Crystal, Symmetry, System, Theory, Volume [Å³/atom], lab value
trigonal magnesium zinc oxide MgZnO2, "P3m1, #156", -, r2SCAN, 12, -
h-TiAl2, -, -, PET-OMAD-S (machine-learned potential), 16, volume 16.09 Å³/atom (diffraction)
orthorhombic In2PSb, "C222, #21", -, PBEsol, 24, -
VSnS4, P3m1, -2.25% biaxial strain in the (0001) plane, PET-OMat-S+D3(BJ) (machine-learned potential), 19, -